Calculated properties

| Formula | Space group | Method | Mean atomic volume [A^3/atom] | observed |
|---|---|---|---|---|
| Pd | Fm-3m | DFT-PBE | 15.3 | volume 14.71 Å³/atom (diffraction) |